Q: What does r²SCAN+rVV10 give for ZnIBr$_3$ (Fddd, No. 70) (remark: without LO-TO splitting)?
A: The highest optical phonon frequency at Γ is 237 cm⁻¹.

Q: What does HSE06 hybrid DFT give for Li$_3$BiF$_6$ (Fm-3m, No. 225) (remark: without LO-TO splitting)?
A: The highest optical phonon frequency at Γ is 587 cm⁻¹.

Q: What does r2SCAN meta-GGA give for RbLu$_2$F$_7$ (Cmmm, No. 65) (remark: without LO-TO splitting)?
A: The highest optical phonon frequency at Γ is 523 cm⁻¹.

Task: estimate the r2SCAN meta-GGA result for KTa$_4$O$_8$F$_5$ (C222$_1$, No. 20) (remark: without LO-TO splitting).
Answer: highest optical phonon frequency at Γ 939 cm⁻¹

Q: What does r2SCAN meta-GGA give for CaZn(SCN)$_4$ (C2, No. 5) (remark: without LO-TO splitting)?
A: The highest optical phonon frequency at Γ is 2210 cm⁻¹.

Task: estimate the r2SCAN meta-GGA result for Rb2Ca2Si3O9 (Pc) (remark: without LO-TO splitting).
Answer: highest optical phonon frequency at Γ 1069 cm⁻¹

Q: What does r²SCAN+rVV10 give for Cs$_2$AgBiI$_6$ (I4/m, No. 87) (remark: without LO-TO splitting)?
A: The highest optical phonon frequency at Γ is 129 cm⁻¹.

In experiments on MoO3 (orthorhombic alpha, Pnma), the highest zone-centre phonon is 996 cm⁻¹ (300 K, micro-Raman).
Task: estimate the r²SCAN+rVV10 result for MoO$_3$ (C2, No. 5) (remark: without LO-TO splitting).
Answer: highest optical phonon frequency at Γ 1001 cm⁻¹

Q: What does r²SCAN+rVV10 give for Bi$_2$Te$_5$O$_{13}$ (P-1, No. 2) (remark: without LO-TO splitting)?
A: The highest optical phonon frequency at Γ is 782 cm⁻¹.

Q: What does r2SCAN meta-GGA give for Li$_2$MoO$_4$ (I-4, No. 82) (remark: without LO-TO splitting)?
A: The highest optical phonon frequency at Γ is 909 cm⁻¹.

Q: What does r2SCAN meta-GGA give for ZrSn2S6 (P21/m) (remark: without LO-TO splitting)?
A: The highest optical phonon frequency at Γ is 342 cm⁻¹.

Task: estimate the r²SCAN+rVV10 result for IrI3 (C2/m) (remark: without LO-TO splitting).
Answer: highest optical phonon frequency at Γ 183 cm⁻¹

Q: What does r²SCAN+rVV10 give for CsAuS$_2$ (P4/mbm, No. 127) (remark: without LO-TO splitting)?
A: The highest optical phonon frequency at Γ is 333 cm⁻¹.

Q: What does r2SCAN meta-GGA give for LiBBr$_4$ (Cmcm, No. 63) (remark: without LO-TO splitting)?
A: The highest optical phonon frequency at Γ is 652 cm⁻¹.

Task: estimate the r2SCAN meta-GGA result for SrHfN$_2$ (P4/nmm, No. 129) (remark: without LO-TO splitting).
Answer: highest optical phonon frequency at Γ 743 cm⁻¹

Task: estimate the HSE06 hybrid DFT result for CsK$_2$BiF$_6$ (Pmmm, No. 47) (remark: without LO-TO splitting).
Answer: highest optical phonon frequency at Γ 373 cm⁻¹

Q: What does r²SCAN+rVV10 give for KBeAs (P6$_3$/mmc, No. 194) (remark: without LO-TO splitting)?
A: The highest optical phonon frequency at Γ is 545 cm⁻¹.

Task: estimate the r2SCAN meta-GGA result for IrSbAs (P2$_1$/c, No. 14) (remark: without LO-TO splitting).
Answer: highest optical phonon frequency at Γ 291 cm⁻¹

Task: estimate the r2SCAN meta-GGA result for Be$_7$GeN$_6$ (R-3m, No. 166) (remark: without LO-TO splitting).
Answer: highest optical phonon frequency at Γ 1009 cm⁻¹

Q: What does r2SCAN meta-GGA give for CsTlMoO4 (I-4) (remark: without LO-TO splitting)?
A: The highest optical phonon frequency at Γ is 891 cm⁻¹.

Q: What does HSE06 hybrid DFT give for BeTiO$_3$ (Cmcm, No. 63) (remark: without LO-TO splitting)?
A: The highest optical phonon frequency at Γ is 1034 cm⁻¹.

Q: What does r²SCAN+rVV10 give for TlAcTe$_2$ (P6$_3$/mmc, No. 194) (remark: without LO-TO splitting)?
A: The highest optical phonon frequency at Γ is 139 cm⁻¹.

Task: estimate the r²SCAN+rVV10 result for As$_2$TeS$_2$ (P2$_1$/c, No. 14) (remark: without LO-TO splitting).
Answer: highest optical phonon frequency at Γ 374 cm⁻¹

Task: estimate the r2SCAN meta-GGA result for Sc$_2$Ge$_2$O$_7$ (C2/c, No. 15) (remark: without LO-TO splitting).
Answer: highest optical phonon frequency at Γ 854 cm⁻¹

Q: What does r2SCAN meta-GGA give for NaScMo2O8 (P-3m1) (remark: without LO-TO splitting)?
A: The highest optical phonon frequency at Γ is 984 cm⁻¹.

Q: What does r²SCAN+rVV10 give for LiAlF$_4$ (P2$_1$/c, No. 14) (remark: without LO-TO splitting)?
A: The highest optical phonon frequency at Γ is 718 cm⁻¹.

Q: What does r2SCAN meta-GGA give for BaB$_2$O$_4$ (Pbcn, No. 60) (remark: without LO-TO splitting)?
A: The highest optical phonon frequency at Γ is 1560 cm⁻¹.

Q: What does r²SCAN+rVV10 give for NaLiZnTe$_2$ (I-4m2, No. 119) (remark: without LO-TO splitting)?
A: The highest optical phonon frequency at Γ is 354 cm⁻¹.

Q: What does r2SCAN meta-GGA give for CsGaO$_2$ (Cmc2$_1$, No. 36) (remark: without LO-TO splitting)?
A: The highest optical phonon frequency at Γ is 858 cm⁻¹.

Task: estimate the r²SCAN+rVV10 result for KLiBe2F6 (I-42d) (remark: without LO-TO splitting).
Answer: highest optical phonon frequency at Γ 1010 cm⁻¹

Task: estimate the r²SCAN+rVV10 result for CsPb3LaTe5 (R3m) (remark: without LO-TO splitting).
Answer: highest optical phonon frequency at Γ 153 cm⁻¹

Q: What does r2SCAN meta-GGA give for RbNa3Mg4F12 (R3) (remark: without LO-TO splitting)?
A: The highest optical phonon frequency at Γ is 548 cm⁻¹.